When germanium substituting for nitrogen (Ge_N) in CuBC4N4 (P-43m) is calculated with the study of a defect (r2SCAN, along one configuration coordinate), the full width at half height of the defect luminescence band at room temperature is 0.26 eV and the Huang-Rhys factor of the defect is 1.5.
We ran an estimate of Ce³⁺'s light (PBEsol ΔSCF and a learned potential's force constants, scaled to measurement) on GdB3O6 (C2/c) and found that its estimated Ce³⁺ 5d→4f emission energy is 4.35 eV.
When Rh2Ge (Pnma) is calculated with DFT (r2SCAN), the formation energy of the most stable exchange antisite pair is 2.75 eV.
We ran r2SCAN+rVV10 on CrTi3S8 (R-3m) and found that its mass density is 3.23 g/cm^3, its E_hull (compound itself excluded from the hull) is 56 meV per atom, its cohesive energy E_c is 4.90 eV atom⁻¹ and its electronic DOS g(E_F) is 0.32 per eV per atom.
We ran DFT (r2SCAN) on Hf3NbB4 (Amm2) and found that its magnetic moment is 0.0 μB per atom.
When the (211) surface of HfZn (Pm-3m) is calculated with DFT (r2SCAN), the surface energy σ is 2.1 J/m².
When Cd3BeTe4 (I-42m) is calculated with r2SCAN with spin-orbit coupling, the r2SCAN valence-band split-off energy is 0.855 eV, the r2SCAN spin splitting at the valence band maximum is 0.000 meV, the r2SCAN k-linear spin-splitting coefficient at the VBM is 0.03 eV Å, the Rashba contribution to the spin texture at the valence band edge (r2SCAN) is 0.00 % and the spin splitting at the bottom of the conduction band with the r2SCAN meta-GGA is 0.000 meV.
When BaNi2Zn9 (I41/amd) is calculated with r2SCAN+rVV10, the elongation ratio of the Wulff shape is 1, the flatness of the minimum-surface-energy crystal shape is 1.01, the fractional area of the dominant set of symmetry-equivalent faces on the Wulff polyhedron is 22 %, the area-weighted mean surface energy from the Wulff construction is 1.29 J/m², the formation energy at a particle size of 5 nm is -0.066 eV atom⁻¹ and the sphericity Ψ of the equilibrium particle shape is 0.98.
We ran hybrid DFT (HSE06) on Ba3SnO4 (Pmn21) and found that its calculated band-gap energy is 2.9 eV.
We ran DFT (r2SCAN) on the (1-10) surface of Li3Cu8 (P-1) and found that its electron work function is 3.0 eV.
When Lu7ZrW8O32 (P1) is calculated with r2SCAN+U, the E_f is -2.9 eV atom⁻¹.
When BaAg2Te2 (Pnma) is calculated with r2SCAN+rVV10, the mass density is 6.81 g/cm^3, the E_hull (compound itself excluded from the hull) is -23 meV per atom and the cohesive energy E_c is 3.63 eV atom⁻¹.